{"compound": "Ca1 Ge2 Pd2", "space_group": "I4/mmm", "system": "using the CaCo2Ge2 cell parameters", "method": "GGA-PBE", "computed band gap [eV]": 0.00, "expt.": "unstrained Ca1 Ge2 Pd2 (I4/mmm): band gap 0 eV (a metal, no gap)"}
{"compound": "MoCo2", "space_group": "P63/mmc", "system": "on the lattice of TaCo2", "method": "GGA-PBEsol", "computed band gap [eV]": 0.00}
{"compound": "Al2 Ga3 P5", "space_group": "Imm2", "method": "GGA-PBE", "computed band gap [eV]": 1.62}
{"compound": "MoB", "space_group": "I41/amd", "system": "+1% uniaxial strain along [100]", "method": "GGA-PBEsol", "computed band gap [eV]": 0.00, "expt.": "unstrained MoB (α, I41/amd): band gap 0 eV (metallic, no gap)"}
{"compound": "Ge3 N8 Si3", "space_group": "Pm", "system": "(001)-plane biaxial strain: +1.2%", "method": "PBEsol+D3(BJ)", "computed band gap [eV]": 2.92}
{"compound": "Ni1 Si1", "space_group": "Pmmn", "system": "P = 8 GPa", "method": "vdW-DF-cx", "computed band gap [eV]": 0.00, "expt.": "Ni1 Si1 (Pnma) at ambient pressure: band gap 0 eV (metallic, no gap)"}
{"compound": "Br1 Cl1 Li1 Na1", "space_group": "R3m", "system": "(0001)-plane biaxial strain: +1.5%", "method": "PBE0@PBE", "computed band gap [eV]": 6.39}
{"compound": "W3MoSi8", "space_group": "C2/m", "system": "at 8 GPa", "method": "GGA-PBEsol", "computed band gap [eV]": 0.00}